Within GFN1-xTB (tight binding), wurtzite GaP [P63mc] (-1.2% uniaxial deformation along [11-20]) is found to have a volume per atom of 22 Å³/atom. In experiments on unstrained GaP (F-43m), the volume is 20.24 Å³/atom (diffraction).
CSi11 [P3m1] was studied in GGA-PBEsol, where its volume per atom equals 18 Å³/atom.
Within PET-OMat-S (machine-learned potential), TiSiC2 [P63mc] is found to have a volume per atom of 12 Å³/atom.
Within PET-MAD-S 1.6+D3(BJ) (machine-learned potential), cubic SrTiO3 [Pm-3m] (at 4 GPa) is found to have a volume per atom of 12 Å³/atom. When SrTiO3 (Pm-3m) at ambient pressure is measured, the volume is 11.91 Å³/atom (diffraction).
Within GFN1-xTB (tight binding), ordered Sn0.375Si0.625 [R3m] is found to have a volume per atom of 26 Å³/atom.
Within DFT-LDA, InS [P-6m2] (biaxially strained by +3% in the (0001) plane) is found to have a volume per atom of 26 Å³/atom. Experiment gives unstrained InS (Pnnm) a volume of 23.29 Å³/atom (diffraction).
Sc2In2YAlN6 [Cm] was studied in GGA-PBE, where its volume per atom equals 15 Å³/atom.
Sn2GeTe3 [P-3m1] (+1% uniaxial strain along [0001]) was studied in r²SCAN, where its volume per atom equals 30 Å³/atom.